Computed values

cubic Hf3N4 (space group I-43d)
functional: optB86b-vdW
calculated widest band gap in the vicinity of the Fermi level: 1.011 eV
calculated E_gap (HOMO-LUMO): 1.011 eV
observed: band gap = 2.05 eV (soft X-ray absorption and emission spectroscopy)

orthorhombic Na₂PdS₂ (space group Cmc2₁, #36), Cd at the Na position (7-fold site), 1 of 12 replaced
functional: r2SCAN+SOC
calculated widest band gap in the vicinity of the Fermi level: 1.062 eV
calculated E_gap (HOMO-LUMO): 0.000 eV

rhombohedral Rb₂ScInCl₆ (space group R3̄, #148)
functional: HSE06
calculated widest band gap in the vicinity of the Fermi level: 4.070 eV
calculated E_gap (HOMO-LUMO): 4.070 eV

triclinic Pb₂SnS₂Se (space group P1, #1), neutral Sn interstitial, periodic cell with 36 atoms
functional: HSE12s
calculated widest band gap in the vicinity of the Fermi level: 0.564 eV
calculated E_gap (HOMO-LUMO): 0.564 eV

HfTaS₂Se₂, Sb at the Hf position in a sheet, 1 of 6 replaced
functional: r2SCAN
calculated widest band gap in the vicinity of the Fermi level: 0.418 eV

cubic strontium aluminum niobate (space group Fm3̄m, #225)
functional: DD-r2SCANH
calculated widest band gap in the vicinity of the Fermi level: 5.484 eV
calculated E_gap (HOMO-LUMO): 5.484 eV

monoclinic Sr₂Bi₂O₂Te₃ (space group C2/m, #12), neutral He interstitial, periodic cell with 27 atoms
functional: r2SCAN+D3(BJ)
calculated widest band gap in the vicinity of the Fermi level: 0.993 eV
calculated E_gap (HOMO-LUMO): 0.993 eV

hexagonal InGaO₃, Al at the Ga position, 7.14% Al doping
functional: HSE06
calculated widest band gap in the vicinity of the Fermi level: 3.350 eV
calculated E_gap (HOMO-LUMO): 3.350 eV
observed: undoped InGaO3 (β-Ga2O3 type, C2/m): band gap = 3.3 eV (approximate)

MgSe2 (space group Pnnm), neutral Mg vacancy, 24-atom cell
functional: EV93
remark: doubtful: the moment doesn't fit the electron count, so bands are partly filled on this k-mesh
calculated widest band gap in the vicinity of the Fermi level: 1.386 eV
calculated E_gap (HOMO-LUMO): 0.000 eV

Ga4Se3S (space group P-6m2)
functional: rVV10
calculated widest band gap in the vicinity of the Fermi level: 0.337 eV
calculated E_gap (HOMO-LUMO): 0.337 eV

orthorhombic Ca₃ZnO₄ (space group Cmmm, #65)
functional: HSE06
calculated widest band gap in the vicinity of the Fermi level: 4.607 eV
calculated E_gap (HOMO-LUMO): 4.607 eV

orthorhombic K₂FeC₄O₄ (space group Fddd, #70), neutral C interstitial, periodic cell with 44 atoms
functional: r2SCAN+rVV10
calculated widest band gap in the vicinity of the Fermi level: 1.813 eV
calculated E_gap (HOMO-LUMO): 1.813 eV